1. Mn₃NiTe₄ (No. 10), substitutional antimony impurity at the tellurium site (next to 5 Mn and 1 Ni), doped with 6.25% antimony: DFT-PBE N(E) within ~0.4 eV of EF 0.686 states/eV per atom, spin polarization around the Fermi energy -8.72 %, M_tot per cell 43.37 μB, largest single-site spin moment (m_max) 3.809 μB
2. Ba₄HfO₆ (No. 167): PW91 (remark: doubtful: it includes the strain energy of another functional's geometry) enthalpy of formation -2.98 eV per atom
3. CdBrI (No. 156), atomically thin sheet, 2L: PBE+D3 (remark: doubtful) CBM depth below vacuum 4.34 eV
4. (112̄0)-oriented ordered Ge₀.₇₅Si₀.₂₅ surface (No. 156), slab thickness 9.9 Å, H-passivated: DFT-HSE06 calculated direct band gap 2.086 eV
5. ordered AlSe₀.₇₅S₀.₂₅ (No. 156), substitutional arsenic impurity at the sulfur site, doped with 25% arsenic: PBE+D3(BJ) cell length a 3.719 angstrom, unit-cell parameter c 15.96 angstrom, ⟨dNN⟩ (dopant site, 3-fold coordination) 2.412 angstrom, change in cell volume per atom 0.558 %
6. ordered Na₂AgSb₀.₅As₀.₅ (No. 38): DFT-PBE (remark: doubtful) conduction-band effective mass 0.20 m_e
7. 1T-CoTe₂, atomically thin sheet, 4L: rev-vdW-DF2 average nearest-neighbor distance 2.539 angstrom, geometric thickness (center to center of the outermost atoms) 19.34 angstrom, avg. interlayer spacing 5.535 angstrom
8. (001)-oriented HfTe₂ surface (No. 227), 8.4 Å thick film: DFT-r2SCAN calculated direct band gap 0.280 eV
9. sphalerite-type CdSe: PET-OMAD-S (machine-learned potential) cell volume per atom 28.1 Å3/atom [experiment: CdSe (P63mc): volume 28.05 Å³/atom (diffraction)]
10. PtIrPd2Ge2Si2 (Pm): PW91 enthalpy of formation -0.47 eV per atom
11. ordered PbHf₀.₂₅Zr₀.₂₅Ti₀.₅O₃ (No. 107): DFT-r2SCAN enthalpy of formation -2.63 eV per atom
12. ordered Ge₁.₅Si₁.₅N₄ (No. 6), neutral germanium monovacancy (site 1 of 3), 28 atoms per supercell: DFT-PBE M_tot per cell 4 μB, largest single-site spin moment (m_max) 0.353 μB
13. AlN (No. 216): PBEsol+D3(BJ)-ATM cell volume per atom 10.3 Å3/atom [experiment: AlN (P63mc): volume 10.43 Å³/atom (diffraction)]
14. PdIn₂, (010)-oriented slab, ~7 Å slab cut parallel to the {100} planes of the tetragonal parent structure: DFT (LDA) (remark: doubtful) N(E) within ~0.2 eV of EF 0.343 states/eV per atom
15. In6Se3Te2S, sheet: GLLB-SC calculated band gap Eg 2.81 eV
16. RbFeCl3 (P63/mmc): DFT (LDA) N(E) within ~0.2 eV of EF 1.167 states/eV per atom, spin polarization around the Fermi energy -100 %, largest single-site spin moment (m_max) 3.365 μB [experiment: ordered moment 2 μB (for Fe, 1.6 K, neutron powder diffraction)]
17. Nb₂RuWO₈ (No. 2): rSCAN (remark: doubtful: it includes the strain energy of another functional's geometry) formation energy referenced to the P21/c phases of NbWO₄ and NbRuO₄ -61.54 meV per atom
18. Sc4Al3GaO12 (R3): SevenNet-l3i5 (machine-learned potential) Hill-averaged shear modulus GH 90.30 GPa, Young's modulus (Voigt–Reuss–Hill average) 234.3 GPa, largest normal-mode wavenumber at the simulation cell's Brillouin-zone center 702.9 cm^-1, formation energy referenced to the R32 phases of ScAlO₃ and ScGaO₃ -0.080 meV per atom
19. (010)-oriented ordered In₀.₂₅Ga₀.₂₅Al₀.₅N surface (No. 8), 4.8 Å thick film: DFT (LDA) ionization energy 5.54 eV
20. (112̄0)-oriented FePdSi₄ surface (No. 166), 3.8 Å thick film: r²SCAN+rVV10 (remark: doubtful) work function 4.74 eV
21. (001)-oriented scheelite LaNbO₄ surface, 8.8 Å thick film: DFT-PBEsol surface formation energy 0.76 J/m^2
22. VMoN₂ (No. 187), neutral vanadium monovacancy, 32 atoms per supercell: DFT-PBEsol N(E) within ~0.4 eV of EF 0.481 states/eV per atom
23. Pb₃BrI₅ (No. 156), substitutional tellurium impurity at the iodine site (site 1 of 5), 1 out of 20: rVV10 M_tot per cell 0.999 μB, largest single-site spin moment (m_max) 0.299 μB
24. (112̄0)-oriented MgCd₂S₂Se surface (No. 156), 6.3 Å thick film: PBEsol+D3 calculated band gap Eg 2.17 eV
25. (010)-oriented Ag₂PdO₂ surface (No. 71), 4.6 Å thick film: MACE-MPA-0 (machine-learned potential) surface formation energy 0.64 J/m^2
26. Na₂Li₂ScNbN₄ (No. 6): DFT-PBEsol cell volume per atom 11.7 Å3/atom
27. In₄Ga₂P₃As₃ (No. 8): MACE-MPA-0 (machine-learned potential) transverse wave speed cT in a polycrystalline solid 2.378 km s⁻¹, Debye temperature ΘD from the average sound velocity 267.0 K
28. GaAl₂BAs₄ (No. 6), neutral gallium monovacancy, 32-atom cell, chemical potentials of the pure elements: DFT-r2SCAN energy of formation 3.35 eV
29. hexagonal-diamond Ge (P63/mmc), (11-20) surface, 8.0 Å film, hydrogen-capped: DFT-PBEsol CBM depth below vacuum 3.25 eV
30. Zr₂PdNiSn₂ (No. 160), neutral palladium antisite on the zirconium site (10-fold site), 24 atoms per supercell: DFT-PBEsol M_tot per cell 0.074 μB, largest single-site spin moment (m_max) 0.009 μB
31. (110)-oriented B3 ZnO surface, 9.7 Å thick film: MACE-MPA-0 (machine-learned potential) surface formation energy 0.94 J/m^2
32. Ti3Se4 (P63/m), S substituting for Se (4-fold site), 1 in 16: BLYP (remark: doubtful: it includes the strain energy of another functional's geometry) energy of substitution -0.48 eV